Calculated properties

crystal	space group	method	remark	formation energy [eV/atom]	measured
TaNb3P4	Pmm2	DFT (PBEsol)	doubtful: it includes the strain energy of another functional's geometry	-1.08	-
Ag2 Ni1 Sn1	Fm3̄m	PET-OMat-S (machine-learned potential)	-	0.15	-
Co3 Ge4 Ni1	R3	PET-OMat-S (machine-learned potential)	-	-0.21	-
Hf4 N5 Ti1	C2/m	PET-OMAD-S (machine-learned potential)	-	-1.93	-
vanadium diselenide (VSe₂)	P3̄m1	SevenNet-l3i5 (machine-learned potential)	doubtful: it includes the strain energy of another functional's geometry	-0.64	-
thallium monotelluride (TlTe)	I4/mcm	DFT (PBE)	-	-0.24	formation enthalpy = -45 kJ/mol (at 298 K, by electromotive force measurements)
Co3 Fe5 Ni2	P4/mmm	WC	doubtful: it includes the strain energy of another functional's geometry	0.02	-
Si9 Sn1	I4̄	DFT (PBEsol)	-	0.04	-
L12 PtCu₃	-	DFT (PBEsol)	-	-0.13	formation enthalpy = -43.19 kJ/mol (powder, direct synthesis calorimetry)
Au2AgPd	P-6m2	SevenNet-l3i5 (machine-learned potential)	-	-0.06	-
P1 Se2 Te2 Y1	P6̄m2	vdW-DF	doubtful: it includes the strain energy of another functional's geometry	-0.45	-
Mo1 Nb1 Se8 Ta2	P3m1	vdW-DF-cx	doubtful: it includes the strain energy of another functional's geometry	-0.79	-
W2MoReS8	P-6m2	DFT-LDA	doubtful: it includes the strain energy of another functional's geometry	-1.06	-
Al2 As1 In4 P5	Pmm2	DFT (PBEsol)	-	-0.31	-
B2 NbRu	Pm-3m	vdW-DF-cx	-	-0.12	-
C3 Nb1 Ta2	C2/c	DFT (PBE)	-	-0.65	-